| Formula | Symmetry | Method | Result | measured |
|---|---|---|---|---|
| BaPbZr2O6 | P4mm | DFT (r2SCAN) | density 7.034 g/cm³; mean distance to the nearest neighbour 2.207 Å; lattice constant a 4.179 Å; lattice constant c 8.422 Å; mean distance from the Zr site to its 6 nearest neighbours 2.098 Å | - |
| chromium titanium tungsten nitride CrTiWN3 | P-3m1 | DFT (PBEsol) | density 9.723 g/cm³; mean distance to the nearest neighbour 2.071 Å; lattice constant a 2.909 Å; lattice constant c 15.18 Å; mean distance from the W site to its 6 nearest neighbours 2.173 Å | - |
| CdCu2ZnO4 | Pmm2 | DFT (PBEsol) | density 7.423 g/cm³; mean distance to the nearest neighbour 2.095 Å; lattice constant a 3.026 Å; lattice constant b 4.431 Å; lattice constant c 6.156 Å; mean distance from the Cu site to its 6 nearest neighbours 2.142 Å | - |
| rocksalt SrO | - | DFT (r2SCAN) | density 4.982 g/cm³; mean distance to the nearest neighbour 2.585 Å; lattice constant a 5.170 Å; mean distance from the Sr site to its 6 nearest neighbours 2.585 Å | density = 4.99 g/cm³ (rock salt, 300 K, X-ray density), a = 5.14 Å |
| ScTaO4 | C2/c | DFT (PBE) | density 7.093 g/cm³; mean distance to the nearest neighbour 1.950 Å; lattice constant a 6.800 Å; lattice constant b 10.77 Å; lattice constant c 4.957 Å; β of the conventional cell 131.6 ° | - |
| Ga2TeSe | R3m | PBE+D3(BJ) | density 5.296 g/cm³; mean distance to the nearest neighbour 2.518 Å; lattice constant a 3.940 Å; lattice constant c 24.21 Å; mean distance from the Ga site to its 4 nearest neighbours 2.552 Å | - |
| yttrium aluminum nitride YAl2N3 | Immm | DFT (PBE) | density 4.741 g/cm³; mean distance to the nearest neighbour 2.080 Å; lattice constant a 3.044 Å; lattice constant b 4.619 Å; lattice constant c 9.211 Å; mean distance from the Al site to its 6 nearest neighbours 2.165 Å | - |
| CoTi2O4 | Fd-3m | DFT (r2SCAN) | density 4.799 g/cm³; mean distance to the nearest neighbour 1.983 Å; lattice constant a 8.459 Å; mean distance from the Ti site to its 6 nearest neighbours 2.044 Å | - |
| potassium silver indium sulfide KAgIn2S4 | I-4 | DFT (PBE) | density 3.742 g/cm³; mean distance to the nearest neighbour 2.582 Å; lattice constant a 6.529 Å; lattice constant c 10.51 Å; mean distance from the S site to its 3 nearest neighbours 2.557 Å | - |
| D022 TiAl3 | I4/mmm | DFT (PBEsol) | density 3.432 g/cm³; mean distance to the nearest neighbour 2.699 Å; lattice constant a 3.817 Å; lattice constant c 8.553 Å; mean distance from the Ti site to its 12 nearest neighbours 2.811 Å | density = 3.36 g/cm³, a = 3.854, c = 8.584 Å (diffraction) |
| yttrium tantalum oxide YTaO4 | P-4m2 | DFT (PBE) | density 7.910 g/cm³; mean distance to the nearest neighbour 2.105 Å; lattice constant a 3.592 Å; lattice constant c 5.433 Å; mean distance from the Y site to its 4 nearest neighbours 2.183 Å | YTaO4 (phase not stated): density = 7.5 g/cm³ (Nb-activated phosphor) |
| CdHgH2F2 | Cmmm | rev-vdW-DF2 | density 6.857 g/cm³; mean distance to the nearest neighbour 2.095 Å; lattice constant a 6.418 Å; lattice constant b 8.090 Å; lattice constant c 3.293 Å; mean distance from the Hg site to its 2 nearest neighbours 2.024 Å | - |
| ReNi4 intermetallic | I4/m | DFT (PBEsol) | density 12.62 g/cm³; mean distance to the nearest neighbour 2.483 Å; lattice constant a 5.607 Å; lattice constant c 3.522 Å; mean distance from the Re site to its 12 nearest neighbours 2.497 Å | - |
| Pb2OSe | P-4m2 | rev-vdW-DF2 | density 8.814 g/cm³; mean distance to the nearest neighbour 2.753 Å; lattice constant a 4.855 Å; lattice constant c 4.072 Å; mean distance from the Se site to its 4 nearest neighbours 2.753 Å | - |
| W | I4/mmm | DFT (PBE) | density 18.52 g/cm³; mean distance to the nearest neighbour 2.689 Å; lattice constant a 2.689 Å; lattice constant c 4.560 Å; mean distance from the W site to its 12 nearest neighbours 2.876 Å | W (bcc, Im-3m): density = 19.3 g/cm³ (wire) |
| tin silicide Sn3Si5 | Cmm2 | DFT (r2SCAN) | density 4.105 g/cm³; mean distance to the nearest neighbour 2.479 Å; lattice constant a 8.218 Å; lattice constant b 8.295 Å; lattice constant c 5.893 Å; mean distance from the Sn site to its 4 nearest neighbours 2.631 Å | - |
| potassium silver bromide K2AgBr3 | P-3m1 | DFT (PBEsol) | density 3.920 g/cm³; mean distance to the nearest neighbour 3.063 Å; lattice constant a 4.399 Å; lattice constant c 10.76 Å; mean distance from the Br site to its 6 nearest neighbours 3.118 Å | - |
| CuAu-ordered AlGaN2 | - | DFT-LDA | density 4.867 g/cm³; mean distance to the nearest neighbour 1.892 Å; lattice constant a 3.115 Å; lattice constant c 4.384 Å; mean distance from the N site to its 4 nearest neighbours 1.905 Å | - |
| AlYSc2O6 | R32 | DFT (r2SCAN) | density 4.181 g/cm³; mean distance to the nearest neighbour 1.942 Å; lattice constant a 5.416 Å; lattice constant c 14.15 Å; mean distance from the Al site to its 3 nearest neighbours 1.773 Å | - |
| Ga8Te2Se5S | P3m1 | PBE+D3(BJ) | density 5.023 g/cm³; mean distance to the nearest neighbour 2.483 Å; lattice constant a 3.838 Å; lattice constant c 32.13 Å; mean distance from the Ga site to its 4 nearest neighbours 2.503 Å | - |
| NiSi | F-43m | DFT (PBE) | density 4.223 g/cm³; mean distance to the nearest neighbour 2.229 Å; lattice constant a 5.149 Å; shortest distance from Ni to another atom 2.229 Å | NiSi (B31 (MnP type), Pnma): density = 5.86 g/cm³ |
| niobium titanium nitride Nb2Ti3N5 | I4/mmm | DFT (r2SCAN) | density 6.597 g/cm³; mean distance to the nearest neighbour 2.130 Å; lattice constant a 3.058 Å; lattice constant c 21.51 Å; mean distance from the Nb site to its 6 nearest neighbours 2.166 Å | - |
| SrMg4Zr intermetallic | P-6m2 | DFT-LDA | density 3.076 g/cm³; mean distance to the nearest neighbour 2.993 Å; lattice constant a 5.962 Å; lattice constant c 9.682 Å; mean distance from the Zr site to its first shell of neighbours 2.826 Å | - |
| tantalum molybdenum arsenide TaMo3As4 | Fmm2 | DFT (PBE) | density 9.560 g/cm³; mean distance to the nearest neighbour 2.576 Å | - |
| GaP | Fmm2 | rev-vdW-DF2 | density 3.496 g/cm³; mean distance to the nearest neighbour 2.259 Å; lattice constant a 3.967 Å; lattice constant b 7.195 Å; lattice constant c 6.703 Å; mean distance from the Ga site to its 3 nearest neighbours 2.263 Å | GaP (zincblende, F-43m): density = 4.14 g/cm³ (300 K) |
| WIr intermetallic | Pm-3m | DFT (PBEsol) | density 20.54 g/cm³; mean distance to the nearest neighbour 2.703 Å; lattice constant a 3.121 Å; mean distance from the Ir site to its 8 nearest neighbours 2.703 Å | - |
| HfGeO4 | P4/mmm | DFT (PBE) | density 8.477 g/cm³; mean distance to the nearest neighbour 2.141 Å; lattice constant a 3.521 Å; lattice constant c 4.980 Å; mean distance from the Ge site to its 8 nearest neighbours 2.133 Å | - |
| SnZnTe2 | Pmn21 | rev-vdW-DF2 | density 5.550 g/cm³; mean distance to the nearest neighbour 2.712 Å; lattice constant a 4.341 Å; lattice constant b 4.774 Å; lattice constant c 12.68 Å; mean distance from the Sn site to its 3 nearest neighbours 3.014 Å | - |
| sodium rhenium oxide NaReO4 | I41/amd | DFT (PBEsol) | density 4.537 g/cm³; lattice constant a 6.181 Å; lattice constant c 10.47 Å; mean distance from the Na site to its 4 nearest neighbours 2.316 Å | NaReO4 (I41/a): density = 5.39 g/cm³ |
| vanadium nickel silicide VNi3Si4 | Pm | DFT (PBEsol) | density 5.821 g/cm³; mean distance to the nearest neighbour 2.328 Å; lattice constant a 5.595 Å; lattice constant b 2.817 Å; lattice constant c 6.143 Å; β of the conventional cell 90.34 ° | - |
| indium scandium nitride In2ScN3 | Cmc21 | DFT (PBE) | density 5.628 g/cm³; mean distance to the nearest neighbour 2.134 Å; lattice constant a 10.70 Å; lattice constant b 6.165 Å; lattice constant c 5.667 Å; mean distance from the Sc site to its 4 nearest neighbours 2.112 Å | - |
| tantalum niobium carbide TaNbC2 | Pm | DFT (r2SCAN) | density 10.23 g/cm³; mean distance to the nearest neighbour 2.154 Å; lattice constant a 5.175 Å; lattice constant b 3.018 Å; lattice constant c 9.287 Å; β of the conventional cell 90.10 ° | - |